Calculations on Hg2VO3 (C2/m, monoclinic) with r2SCAN yield a V/N of 17.5 Å^3/atom.
Calculations on Co3BeSi4 (C2/m, monoclinic) with PBEsol yield a V/N of 11.6 Å^3/atom.
Calculations on ZnPbP8 (P2_1/m, monoclinic) with r2SCAN yield a V/N of 21.4 Å^3/atom.
Calculations on CoFe4Te4 (Pmm2, orthorhombic) with r2SCAN yield a V/N of 22.2 Å^3/atom.
With HSE06, we obtain for MnGa2SnN4 (I-42m, tetragonal) a V/N of 12.7 Å^3/atom.
Calculations on Zn3(PO4)2 (P-1, triclinic) with HSE06 yield a V/N of 11.4 Å^3/atom. In experiments on Zn3(PO4)2 (C2/c), the volume is 12.80 Å³/atom (diffraction).
Calculations on BaTiO(BO3)F (P1, triclinic) with r2SCAN yield a V/N of 13.6 Å^3/atom.
Calculations on Sc3TiTa (Pnma, orthorhombic) with r2SCAN yield a V/N of 21.6 Å^3/atom.
With optB86b-vdW, we obtain for PbS (Cmcm) a V/N of 25.9 Å^3/atom. In the lab, PbS (Fm-3m) shows a volume of 26.06 Å³/atom (250 K, diffraction).
Calculations on chalcopyrite CdSiAs2 with r2SCAN+rVV10 yield a V/N of 23.7 Å^3/atom.
Calculations on NaTl2Cl3 (Cmmm, orthorhombic) with r2SCAN yield a V/N of 28.8 Å^3/atom.
With HSE06, we obtain for Ag2BeSiTe4 (I-4) a V/N of 28.1 Å^3/atom.
With r2SCANh, we obtain for NaLaHg2Ti4O12 (Imm2, orthorhombic) (non-spin-polarized) a V/N of 11.3 Å^3/atom.
With r2SCAN, we obtain for Na4Al2TaNbO10 (Pm, monoclinic) a V/N of 12.1 Å^3/atom.
Calculations on WO2 (P63/mmc) with r2SCAN+rVV10 yield a V/N of 11.3 Å^3/atom. In the lab, WO2 (P21/c) shows a volume of 11.09 Å³/atom (diffraction).
With r2SCAN+rVV10, we obtain for ordered Mg0.25Cd0.75Te2 (R-3, rhombohedral) a V/N of 30.4 Å^3/atom.
Calculations on KMg3AlSi3O10(OH)2 (P1) with r2SCAN yield a V/N of 11.3 Å^3/atom.
Calculations on delafossite CuGaO2 (R-3m, rhombohedral) with r2SCAN+D4 yield a V/N of 10.8 Å^3/atom. In experiments on CuGaO2 (R-3m), the volume is 11.32 Å³/atom (diffraction).
Calculations on AgGaO2 (Pna2_1, orthorhombic) with r2SCAN yield a V/N of 13.6 Å^3/atom. Measurements on it find a volume of 13.59 Å³/atom (293 K, diffraction).
Calculations on Hg2Sb2O7 (C2/c, monoclinic) with r2SCAN yield a V/N of 12.8 Å^3/atom.
Calculations on Se5S (C2) with r2SCAN+D4 yield a V/N of 27.1 Å^3/atom.
Calculations on Ga2V3O8 (C2/c, monoclinic) with r2SCAN+U yield a V/N of 10.8 Å^3/atom.
Calculations on PrY4Au5Ga30 (P4/m, tetragonal) with r2SCAN yield a V/N of 19.2 Å^3/atom.
With r2SCAN+U, we obtain for Mg2VO3 (Fddd) a V/N of 9.6 Å^3/atom.